First-principles data

GaIr2Ti in Fm-3m, on the lattice of MnIr2Ga
functional: PBEsol
remark: without LO-TO splitting
ω_max(Γ): 258 1/cm

AlMo4SiN2 in P-6m2
functional: PET-MAD-S 1.6 (machine-learned potential)
remark: without LO-TO splitting
ω_max(Γ): 574 1/cm

ordered In0.6Al0.4P0.4Sb0.6 in R3m
functional: PBEsol
remark: without LO-TO splitting
ω_max(Γ): 402 1/cm

Ti2Si3C5 in I-4m2
functional: MACE-MPA-0 (machine-learned potential)
remark: without LO-TO splitting
ω_max(Γ): 698 1/cm

Ru5TaSi4 in P4/mmm, +1.5% biaxial strain in the (110) plane
functional: r2SCAN
remark: without LO-TO splitting
ω_max(Γ): 449 1/cm

Sr6TiO8 in Fm-3m
functional: PBEsol
remark: without LO-TO splitting
ω_max(Γ): 537 1/cm

Rb2Li4PSb in Pmm2
functional: PET-MAD-S 1.6 (machine-learned potential)
remark: without LO-TO splitting
ω_max(Γ): 453 1/cm

LiRh6Si4 in P-6m2
functional: PBEsol
remark: without LO-TO splitting
ω_max(Γ): 423 1/cm

CdAu2Sr in R-3m
functional: PBEsol
remark: without LO-TO splitting
ω_max(Γ): 150 1/cm

Cu2TiSi in P4/mmm
functional: HSE06
remark: doubtful: it relaxed to a cell whose proportions differ from the given one's by over 8%; without LO-TO splitting
ω_max(Γ): 410 1/cm

In3As2Sb in I-4m2
functional: PET-OMAD-S (machine-learned potential)
remark: without LO-TO splitting
ω_max(Γ): 202 1/cm

Y4Ba3O9 in R-3
functional: MACE-MPA-0+D3(BJ) (machine-learned potential)
remark: without LO-TO splitting
ω_max(Γ): 670 1/cm

ZnGePAs in R3m, at 2 GPa
functional: r2SCAN
remark: without LO-TO splitting
ω_max(Γ): 390 1/cm

Pt2Os in P-3m1
functional: PBEsol
remark: without LO-TO splitting
ω_max(Γ): 178 1/cm

SbAl3As4 in P3m1
functional: SOGGA
remark: without LO-TO splitting
ω_max(Γ): 360 1/cm

Hf2Si in I4/mcm
functional: r2SCAN
remark: without LO-TO splitting
ω_max(Γ): 349 1/cm

BiSb3STe5 in Pm
functional: r²SCAN+D3(BJ)
remark: without LO-TO splitting
ω_max(Γ): 184 1/cm

ordered ZnSe0.5Te0.5 in P3m1, at 0.5 GPa
functional: Stillinger-Weber (force field)
remark: without LO-TO splitting
ω_max(Γ): 323 1/cm

MoTaSe2Te2 in P3m1, +1.6% biaxial strain in the (0001) plane, other dimensions held
functional: r²SCAN+rVV10
remark: without LO-TO splitting
ω_max(Γ): 307 1/cm

In7P2As5 in R3m
functional: PBEsol
remark: without LO-TO splitting
ω_max(Γ): 314 1/cm

Zn3GaCu2 in P-4m2
functional: PBEsol
remark: without LO-TO splitting
ω_max(Γ): 232 1/cm

Cd5S3SeTe in R3m
functional: Stillinger-Weber (force field)
remark: without LO-TO splitting
ω_max(Γ): 367 1/cm

In2Pt2CdSc in P-4m2
functional: PET-OMAD-S (machine-learned potential)
remark: without LO-TO splitting
ω_max(Γ): 222 1/cm

SnAuBa in P63/mmc, -0.75% biaxial strain in the (11-20) plane
functional: HSE06
remark: without LO-TO splitting
ω_max(Γ): 147 1/cm

SnTaZr in P4/nmm
functional: PET-MAD-S 1.6 (machine-learned potential)
remark: without LO-TO splitting
ω_max(Γ): 210 1/cm

strontium tin oxide in Pm-3m, at 10 GPa
functional: r2SCAN
remark: without LO-TO splitting
ω_max(Γ): 785 1/cm

Al2GaP3 in P3m1, -1.2% biaxial strain in the (0001) plane
functional: PBEsol
remark: without LO-TO splitting
ω_max(Γ): 447 1/cm

delafossite CuLaO2, +2% uniaxial strain along [11-20]
functional: LDA
remark: without LO-TO splitting
ω_max(Γ): 674 1/cm
experimental value: unstrained CuLaO2 (3-layer polytype, R-3m): highest zone-centre phonon = 652 cm⁻¹ (powder, Raman)

TiPdGe in F-43m, +1.5% biaxial strain in the (110) plane
functional: PBEsol
remark: without LO-TO splitting
ω_max(Γ): 247 1/cm

AuPtBa2 in Amm2, at 1.5 GPa
functional: PBEsol
remark: without LO-TO splitting
ω_max(Γ): 114 1/cm

AlCu2Ti in Fm-3m, -1% biaxial strain in the (110) plane
functional: HISS
remark: without LO-TO splitting
ω_max(Γ): 314 1/cm

Cd2SSe in I-42d
functional: LDA
remark: without LO-TO splitting
ω_max(Γ): 285 1/cm